Simulation summary

- PbLu2O4 [Pnma, orthorhombic]: DD-r2SCANH with spin-orbit coupling computed band gap 4.1 eV
- PrAlSi [I41md, tetragonal]: r²SCAN density 4.90 g/cm³, energy above competing phases -67 meV/atom, states at Fermi level 0.06 per eV per atom
- NbMnC2 [P-6m2, hexagonal]: GGA-PBE bulk modulus 304 GPa
- MoReC [P63mc, hexagonal]: r²SCAN shear modulus 153 GPa, Young's modulus 402 GPa
- TlCdVO4 [P1, triclinic]: r²SCAN magnetic moment 0.0 μB/atom
- KCuAlF6 [P-421m]: r2SCAN+rVV10 density 3.51 g/cm³, energy above competing phases 49 meV/atom, cohesive energy 4.61 eV/atom
- Al2Si2O5F4 [Cm, monoclinic]: r²SCAN electronic permittivity by r2SCAN 2.17
- Ta2MoB4 [Imm2, orthorhombic]: r²SCAN volume 10 Å³/atom
- Th2Ge [I4/mcm, tetragonal]: r²SCAN density 10.62 g/cm³, cohesive energy 5.89 eV/atom, states at Fermi level 0.60 per eV per atom
- Gd2OsB6 [Pmma, orthorhombic]: GGA-PBE magnetic moment 1.6 μB/atom
- spinel MgCo2O4: derived from a Pourbaix diagram (r2SCAN+U, with tabulated energies of ions and oxides) largest driving force per Co atom to decompose in water at pH 14 from 0.6 to 1.5 V 0.15 eV
- TlSn2IrS6 [P63/mcm]: r²SCAN formation energy -0.6 eV/atom